Computed values

wurtzite aluminum nitride / RPBE+D3(BJ) / hole mass (harmonic mean over directions) 0.671 m_e
NRuW (P4/nmm, No. 129) / r²SCAN / resistivity times mean free path, ρλ (along c) 17.70 10⁻¹⁶ Ω m²
As2K4Zn (R-3m, No. 166) / HSEsol / theoretical band gap 1.37 eV
β-NiZn (Pm-3m, No. 221) / PBEsol / density of states within about 0.2 eV of the Fermi level 0.577 states/eV per atom / mean Fermi velocity 4.532 10⁵ m/s
ordered GaP0.5Sb0.5 (P-4m2, No. 115), same cell size and shape as Ga2PAs / PBEsol (remark: doubtful: the gap is so narrow that the bands may be inverted) / mean electron effective mass 0.12 electron masses
ZnGeN2 (zinc germanium nitride) (R-3m, No. 166) / PBEsol (remark: doubtful) / static dielectric constant 57.1
CLi (Immm, No. 71), under 4 GPa pressure / PBEsol / volume 10.7 Å³ per atom [experiment: CLi (Immm) at ambient pressure: volume = 11.99 Å³/atom (diffraction)]
rocksalt titanium carbide (Fm-3m, No. 225), (001)-plane biaxial strain: +1.2% / PBEsol / density of states within about 0.2 eV of the Fermi level 0.152 states/eV per atom / mean Fermi velocity 5.585 10⁵ m/s / Drude plasma energy (mean over directions) 3.526 eV / Drude plasma energy (in the basal plane) 3.554 eV / Drude plasma energy (along c) 3.469 eV / resistivity times mean free path, ρλ (mean over directions) 24.34 10⁻¹⁶ Ω m²